hexagonal AgAl in P-6m2
functional: PBEsol
DOS within ~0.4 eV of E_F: 0.228 states/eV per atom

δ-Al3Ni2 in P-3m1, neutral Ni vacancy, 30-atom supercell
functional: PBEsol
DOS within ~0.4 eV of E_F: 0.298 states/eV per atom

TiMoS3Se in P3m1, neutral Ti vacancy, 24-atom cell, from the pure elements
functional: r2SCAN+D3(BJ)
defect formation enthalpy ΔH_f: 5.68 eV

monoclinic InGaAl4N6 in Cm
functional: HSE06@PBE
calculated VBM–CBM gap: 3.49 eV

NbWMo2S8 in Pmm2
functional: PBE+D3(BJ)
formation enthalpy: -1.03 eV atom⁻¹

Ga3AlAs4 in Cm, (010) surface, 6.1 Å film
functional: HSE06@PBE
ionization potential (IP): 5.48 eV

orthorhombic SrCu2O3 (100) in Pmmn, d_slab = 9.9 Å
functional: r2SCAN
surface energy σ: 1.04 J m-2

Be2PI in R3m, sheet, 1 layer
functional: PBEsol+SOC
remark: doubtful
ionization potential (IP): 5.24 eV

CoNiGeSi in Pmm2, (110) surface, 4.4 Å film
functional: r2SCAN
DOS within ~0.2 eV of E_F: 0.860 states/eV per atom

monoclinic CoSb2 (001), d_slab = 11.5 Å
functional: PBE
remark: doubtful: it includes the strain energy of another functional's geometry
surface energy σ: 0.81 J m-2

ScAlN2 in P3m1, (11-20) surface, 8.3 Å film
functional: LDA
ionization potential (IP): 4.54 eV

1T-PtSe2, nanosheet, 1 layer thick
functional: r2SCAN+D3(BJ)
ionization potential (IP): 5.93 eV

rhombohedral Ni in R-3m, neutral lattice vacancy, biaxially strained by +1.6% in the (111) plane, supercell of 27 atoms, pure-element chemical potentials
functional: PBE
defect formation enthalpy ΔH_f: 1.62 eV
experimental value: Ni (fcc, Fm-3m): vacancy formation energy = 1.79 eV

Ta3Nb3C4N2 in Pm
functional: MACE-MPA-0 (machine-learned potential)
mean atomic volume: 12.0 A^3/atom

monoclinic BaSnS2 in P21/c
functional: PBE
length of lattice vector a: 6.174 Å
length of lattice vector b: 12.47 Å
c: 6.322 Å
experimental value: a = 6.092, b = 12.162, c = 6.246 Å (monoclinic, P21/c setting, powder XRD, on the paper's own axes)

monoclinic ordered PtPdGe0.5Si1.5 in Pm, Al-for-Ge substitution, 1 out of 4
functional: PBEsol
length of lattice vector a: 5.582 Å
length of lattice vector b: 3.570 Å
c: 6.019 Å
avg. dopant–NN distance (8 neighbors): 2.625 Å
ΔV/V (per-atom volumes): -0.361 %

monoclinic Li2TaSbN4 in C2/m
functional: LDA
formation enthalpy: -0.71 eV atom⁻¹

tetragonal K2PtH4 in I4/mmm
functional: PBEsol
calculated VBM–CBM gap: 2.58 eV

rhombohedral TiCrC2 in R-3m, neutral Cr vacancy, 28-atom supercell
functional: PBE
DOS within ~0.4 eV of E_F: 0.504 states/eV per atom

orthorhombic Sn2PbCdSeTe3 in Pmmm
functional: PW91
remark: doubtful: it includes the strain energy of another functional's geometry
Pb3CdSeTe3–Sn3CdSeTe3 mixing energy (Pmmm endmembers as reference): -2.374 meV atom⁻¹

C40 NbSi2 in P6222, (0001) surface, 8.8 Å film
functional: PBEsol
DOS within ~0.2 eV of E_F: 0.779 states/eV per atom

orthorhombic GaAs in Cmc21, neutral As vacancy, biaxial ε_∥ = +1% on (10-10), 32 atoms/cell
functional: PBEsol
remark: doubtful
total magnetization of the cell: 0.133 Bohr magnetons
largest atomic spin magnetic moment: 0.010 Bohr magnetons

LuAu2In in Fm-3m
functional: PBE
mean atomic volume: 20.8 A^3/atom
experimental value: volume = 19.84 Å³/atom (diffraction)

tetragonal WGeSi (100) in I4mm, d_slab = 9.8 Å
functional: PBEsol
vacuum work function: 4.91 eV